{"formula": "rhombohedral NaLi2MoF6", "sg": "R-3", "xc": "MACE-MPA-0 (machine-learned potential)", "volume [Å3/atom]": 13}
{"formula": "tetragonal HfTiLi", "sg": "P4/nmm", "xc": "r2SCAN", "volume [Å3/atom]": 20}
{"formula": "Ti3Pb", "sg": "Cmcm", "xc": "HSE06", "volume [Å3/atom]": 18}
{"formula": "tetragonal LaNiSn2Ge", "sg": "I4mm", "xc": "HISS", "volume [Å3/atom]": 22}
{"formula": "tetragonal BeMg3O4", "sg": "I-42m", "xc": "LDA", "volume [Å3/atom]": 10}
{"formula": "trigonal Al3AsSb2", "sg": "P3m1", "case": "P = 2 GPa", "xc": "PET-OMat-S (machine-learned potential)", "volume [Å3/atom]": 27}
{"formula": "tetragonal ZrTi2Mo", "sg": "P4/mmm", "xc": "LAK", "volume [Å3/atom]": 19}
{"formula": "monoclinic ordered LaAl0.25Ga0.75", "sg": "Cm", "case": "+1% equibiaxial strain in (001)", "xc": "CHGNet 0.3.0 (machine-learned potential)", "remark": "doubtful: it relaxed to a cell whose proportions differ from the given one's by over 8%", "volume [Å3/atom]": 29}
{"formula": "C54-TiSi2", "xc": "r2SCAN", "volume [Å3/atom]": 14, "experimental value": "volume 14.14 Å³/atom (diffraction)"}
{"formula": "La2ScAlO6", "sg": "P-6m2", "xc": "r2SCAN+D3(BJ)-ATM", "volume [Å3/atom]": 18}
{"formula": "trigonal ordered Mg0.25Cd0.75Se0.25Te0.75", "sg": "P3m1", "xc": "HSE06", "volume [Å3/atom]": 33}
{"formula": "HfPtHg", "sg": "P21/m", "xc": "MACE-MPA-0 (machine-learned potential)", "volume [Å3/atom]": 19}
{"formula": "monoclinic MgPb5SSe5", "sg": "P2/m", "case": "+4.5% equibiaxial strain in (001)", "xc": "r2SCAN", "volume [Å3/atom]": 29}
{"formula": "monoclinic LaNbO4", "xc": "r2SCAN", "volume [Å3/atom]": 14, "experimental value": "volume 13.85 Å³/atom (diffraction)"}
{"formula": "orthorhombic ordered Al0.25Ga0.75As0.25Sb0.75", "sg": "Pmm2", "xc": "PBEsol", "volume [Å3/atom]": 27}
{"formula": "tetragonal ordered Ba0.5Sr0.5In0.25Ga0.75Al", "sg": "I4mm", "xc": "HSE06", "volume [Å3/atom]": 28}
{"formula": "monoclinic MgIn2Cl4", "sg": "C2/m", "xc": "PBEsol", "volume [Å3/atom]": 26}
{"formula": "tetragonal NaZnAsO4", "sg": "I-4", "case": "+1% axial strain in the [100] direction", "xc": "SevenNet-l3i5 (machine-learned potential)", "volume [Å3/atom]": 15}
{"formula": "monoclinic Cu2ZnSiSSe3", "sg": "Cm", "case": "+0.8% equibiaxial strain in (001)", "xc": "LDA", "volume [Å3/atom]": 20}
{"formula": "cubic Y2AgSi", "sg": "Fm-3m", "xc": "r2SCAN", "volume [Å3/atom]": 23}
{"formula": "trigonal TiPt2S2Se4", "sg": "P3m1", "case": "P = 4 GPa", "xc": "BEEF-vdW", "volume [Å3/atom]": 20}
{"formula": "tetragonal LiBaP", "sg": "P4/nmm", "xc": "vdW-DF3-opt1", "volume [Å3/atom]": 24}
{"formula": "Ba2TaSnO6", "sg": "P4/mmm", "xc": "r2SCAN", "volume [Å3/atom]": 15}
{"formula": "rhombohedral ordered Cs0.5K0.5H", "sg": "R3m", "xc": "r2SCAN", "volume [Å3/atom]": 27}
{"formula": "tetragonal HfAsN", "sg": "P4/nmm", "xc": "PET-MAD-S 1.6 (machine-learned potential)", "volume [Å3/atom]": 17}
{"formula": "orthorhombic ordered Rb0.5Li0.5HI2", "sg": "I222", "xc": "optB88-vdW", "volume [Å3/atom]": 34}
{"formula": "cubic ZrMnCoGe", "sg": "F-43m", "xc": "LDA", "volume [Å3/atom]": 13}
{"formula": "trigonal PtPdNi2Si2", "sg": "P3m1", "xc": "N12", "remark": "doubtful: it relaxed to a cell whose proportions differ from the given one's by over 8%", "volume [Å3/atom]": 13}
{"formula": "cubic MgCu3B", "sg": "Pm-3m", "xc": "MACE-MPA-0 (machine-learned potential)", "volume [Å3/atom]": 13}
{"formula": "trigonal LaIn2NC2", "sg": "P-3m1", "xc": "MACE-MPA-0 (machine-learned potential)", "volume [Å3/atom]": 16}
{"formula": "monoclinic Ag2CdSnS2Se2", "sg": "C2", "xc": "r2SCAN", "volume [Å3/atom]": 26}
{"formula": "ZB GaAs", "case": "+3.6% axial strain in the [111] direction", "xc": "N12-SX", "volume [Å3/atom]": 23, "experimental value": "unstrained GaAs (F-43m): volume 22.59 Å³/atom (diffraction)"}